Calculated properties

Task: estimate the r²SCAN result for C incorporated on the N sublattice (CN) in ordered Hf0.5Zr0.5N [P-6m2] (25% C-doped).
Answer: electronic density of states near the Fermi level (within about 0.4 eV) 0.242 states/eV per atom

Q: What does PBEsol give for a 2D form of ordered YCI0.5Br0.5?
A: The electronic density of states near the Fermi level (within about 0.4 eV) is 0.269 states/eV per atom.

Task: estimate the PBEsol result for Ni incorporated on the Co sublattice (NiCo) in CoHfPt6 [P4/mmm] (1/4 substitution).
Answer: electronic density of states near the Fermi level (within about 0.4 eV) 1.039 states/eV per atom, degree of spin polarisation around E_F -2.90 %, net spin magnetisation per cell 1.884 Bohr magnetons and highest spin moment of any atom 2.153 Bohr magnetons

As measured, Fe3N (P6322) has an ordered moment of 2.2 μB (powder, for Fe, 4.2 K, time-of-flight neutron diffraction).
Task: estimate the revPBE result for ε-Fe3N.
Answer: electronic density of states near the Fermi level (within about 0.4 eV) 0.867 states/eV per atom, degree of spin polarisation around E_F -42.72 % and highest spin moment of any atom 2.042 Bohr magnetons

Task: estimate the PBE+D3(BJ) result for a neutral Se vacancy in 2H-NbSe2 [P63/mmc] (24-atom cell) (remark: doubtful).
Answer: electronic density of states near the Fermi level (within about 0.4 eV) 0.564 states/eV per atom

Task: estimate the rev-vdW-DF2 result for neutral Pt on the Te site (PtTe) in PtTe [R-3m] (28 atoms per supercell).
Answer: electronic density of states near the Fermi level (within about 0.4 eV) 0.508 states/eV per atom

Task: estimate the PBE result for P incorporated on the Se sublattice (PSe) (next to 2 Re and 1 W) in ReS6Se2W3 [Cm] (25% P-doped) (remark: doubtful).
Answer: electronic density of states near the Fermi level (within about 0.4 eV) 0.155 states/eV per atom

Q: What does r²SCAN give for Pb incorporated on the Hf sublattice (PbHf) (site 2 of 2) in ordered Hf0.4Zr0.4Ti0.2N [R3m] (1/8 substitution)?
A: The electronic density of states near the Fermi level (within about 0.4 eV) is 0.307 states/eV per atom.

Q: What does LDA give for a neutral vacant Al site (VAl) (9-fold site) in Al3AuCo [P3m1] (30 atoms per supercell)?
A: The electronic density of states near the Fermi level (within about 0.4 eV) is 0.349 states/eV per atom.

Q: What does PBEsol give for CHfNTa [R3m]?
A: The electronic density of states near the Fermi level (within about 0.4 eV) is 0.288 states/eV per atom.

Task: estimate the PBEsol result for Sn incorporated on the In sublattice (SnIn) in AsIn [R-3m] (6.25% Sn doping, +0.8% biaxial strain in the (111) plane).
Answer: electronic density of states near the Fermi level (within about 0.4 eV) 0.534 states/eV per atom

Q: What does PBEsol give for HfZr3C3N [Amm2]?
A: The electronic density of states near the Fermi level (within about 0.4 eV) is 0.199 states/eV per atom.